body-centered cubic Sn / LDA / volume 25 Å³/atom; vs expt.: Sn (I41/amd): volume 27.05 Å³/atom (diffraction)
In3GaSe2S2 (P3m1), -3% biaxial strain in the (0001) plane / r²SCAN+rVV10 / volume 26 Å³/atom